Computed values

SevenNet-0 (machine-learned potential) gives MgCu4P2 (P42/mnm) (-1.6% biaxial strain in the (001) plane) (remark: without LO-TO splitting) an ω_max(Γ) of 358 1/cm.

PBEsol gives SnNbAsO6 (P312) (remark: without LO-TO splitting) an ω_max(Γ) of 741 1/cm.

LDA predicts that K3ScCl6 (R-3) (remark: without LO-TO splitting) has an ω_max(Γ) of 305 1/cm.

HSE06 gives Mg2Hg4Se5S (Cm) (-0.75% biaxial strain in the (100) plane) (remark: without LO-TO splitting) an ω_max(Γ) of 339 1/cm.

PET-OMAD-S (machine-learned potential) gives In4P2AsSb (I-42m) (remark: without LO-TO splitting) an ω_max(Γ) of 297 1/cm.

HSE06 predicts that NaCdIrH6 (F-43m) (remark: without LO-TO splitting) has an ω_max(Γ) of 2146 1/cm.

HSE06 gives AuCd-type NbPt (+3.6% shear strain between [010] and [001]) (remark: without LO-TO splitting) an ω_max(Γ) of 208 1/cm.

PBEsol gives BaMgB2O5 (C2) (+0.5% biaxial strain in the (100) plane) (remark: without LO-TO splitting) an ω_max(Γ) of 1354 1/cm.

r2SCAN gives Zn4OTe3 (P-43m) (-1.5% biaxial strain in the (001) plane) (remark: without LO-TO splitting) an ω_max(Γ) of 344 1/cm.

AM05 gives MoCr2Al (Fm-3m) (remark: without LO-TO splitting) an ω_max(Γ) of 360 1/cm.

r2SCAN predicts that Ga2Al5P4Bi3 (R3m) (remark: without LO-TO splitting) has an ω_max(Γ) of 438 1/cm.

r²SCAN+D3(BJ) predicts that chlorine azide (Cmc21) (at 2 GPa) (remark: without LO-TO splitting) has an ω_max(Γ) of 2189 1/cm.

r2SCAN predicts that Mn2CoGe (F-43m) (+0.75% uniaxial strain along [001]) (remark: without LO-TO splitting) has an ω_max(Γ) of 273 1/cm.

PBEsol gives cesium tetrahydridoborate (F-43m) (remark: without LO-TO splitting) an ω_max(Γ) of 2321 1/cm. Experimentally, CsBH4 (Fm-3m) has a highest zone-centre phonon of 2287 cm⁻¹ (powder, 295 K, Raman).

r2SCAN predicts that HgCd3S2Te2 (P3m1) (remark: without LO-TO splitting) has an ω_max(Γ) of 275 1/cm.

MACE-MPA-0+D3(BJ) (machine-learned potential) gives Zr2TiS3H3I3 (Cm) (on the lattice of Zr2TiS3H3Br3) (remark: without LO-TO splitting) an ω_max(Γ) of 1103 1/cm.

PBEsol gives SrNi2B2N (I4/mmm) (remark: without LO-TO splitting) an ω_max(Γ) of 1194 1/cm.

HSE06 predicts that Pb2CaAsBr2Cl (P4/mmm) (remark: without LO-TO splitting) has an ω_max(Γ) of 154 1/cm.

PET-MAD-S 1.6 (machine-learned potential) predicts that Al5Sn (Cmmm) (remark: without LO-TO splitting) has an ω_max(Γ) of 291 1/cm.

r2SCAN predicts that Ga3AlP2Sb2 (R3m) (remark: without LO-TO splitting) has an ω_max(Γ) of 431 1/cm.

PBEsol predicts that BaNa2Mg (Fm-3m) (remark: without LO-TO splitting) has an ω_max(Γ) of 138 1/cm.

EAM (force field) gives Mo3Pt (P2/m) (remark: doubtful: it relaxed to a cell whose proportions differ from the given one's by over 8%; without LO-TO splitting) an ω_max(Γ) of 264 1/cm.

r2SCAN gives K2LiAlH6 (Fm-3m) (+1.6% biaxial strain in the (001) plane, other dimensions held) (remark: without LO-TO splitting) an ω_max(Γ) of 1493 1/cm.

HSE06 gives Ni2CuAl3 (Cmmm) (remark: without LO-TO splitting) an ω_max(Γ) of 338 1/cm.